According to PBEsol, SbRuO₃ (Pm3̄m) (remark: doubtful) has an E_f of -0.6 eV atom⁻¹. According to PET-OMat-S (machine-learned potential), Ag₂SiS₃ (Cc) has an E_f of -0.4 eV atom⁻¹. According to PET-OMat-S (machine-learned potential), Pt3Au7 (Amm2) has an E_f of 0.0 eV atom⁻¹. At the rMS-RPBEl level, In₃Ga₂BSb₆ (P3m1) shows an E_f of 0.1 eV atom⁻¹. According to PET-OMAD-S+D3(BJ) (machine-learned potential), AgCdGaTe3 (Cm) (Cm order with 57% unlike pairs) has an E_f of -0.2 eV atom⁻¹. At the PBEsol level, MnCo₇ (P4/mmm) shows an E_f of 0.1 eV atom⁻¹. At the PBEsol level, TiNi4Cd3 (I4/mmm) shows an E_f of -0.1 eV atom⁻¹. At the r2SCAN level, ordered Hf₁.₅Zr₀.₅C (R3̄m) shows an E_f of -0.8 eV atom⁻¹. At the PBEsol level, Ag₃CuSe₂ (R32) shows an E_f of 0.0 eV atom⁻¹. According to mBEEF, LaYAl₂O₆ (P4/mmm) has an E_f of -3.6 eV atom⁻¹. According to LDA, NaPbHfNbO₆ (F4̄3m) (remark: doubtful: it includes the strain energy of another functional's geometry) has an E_f of -2.8 eV atom⁻¹. As measured, CoSi (P213) has a formation enthalpy of -0.4902 eV/atom (298 K, Knudsen effusion mass spectrometry). According to MS2, B20 cobalt monosilicide (remark: doubtful: it includes the strain energy of another functional's geometry) has an E_f of -0.5 eV atom⁻¹. Experimentally, SiC (P63mc) has a formation enthalpy of -66.6 kJ/mol (4H). According to MS-B86bl, 4H-SiC (P63mc) (started as P63mc (form 2)) has an E_f of -0.3 eV atom⁻¹. At the PET-OMat-S (machine-learned potential) level, AgInCdSiSe₄ (I4̄) shows an E_f of -0.3 eV atom⁻¹. According to PBEsol, Sr₃TeS₆ (C2/m) has an E_f of -1.1 eV atom⁻¹. At the SevenNet-l3i5 (machine-learned potential) level, Ba₂Sc₂O₅ (P2₁/c) shows an E_f of -3.0 eV atom⁻¹. At the HSE06 level, CaPtO3 (P63/mmc) (remark: doubtful: it includes the strain energy of another functional's geometry) shows an E_f of -1.4 eV atom⁻¹. At the RPA@r²SCAN level, Ir₂AlB (Cmcm) shows an E_f of -0.5 eV atom⁻¹. At the HSE06 level, Rh₄Zn₃As (I4/mmm) (remark: doubtful: it includes the strain energy of another functional's geometry) shows an E_f of -0.6 eV atom⁻¹. According to r²SCAN+rVV10, VCo₄Ga₃ (Cmmm) (Cmmm-ordered, unlike-pair fraction 42%) (remark: doubtful: it includes the strain energy of another functional's geometry) has an E_f of -0.3 eV atom⁻¹. According to HSE06, FeSn₈ (P6̄2m) has an E_f of 0.3 eV atom⁻¹. According to TM, Cu₇AuIn (Imm2) (remark: doubtful: it includes the strain energy of another functional's geometry) has an E_f of 0.0 eV atom⁻¹. According to HSE06, Hf2CAs (P63/mmc) has an E_f of -1.1 eV atom⁻¹. According to PET-OMat-S (machine-learned potential), Ca₃Ag₂Al (P4/mmm) has an E_f of -0.3 eV atom⁻¹.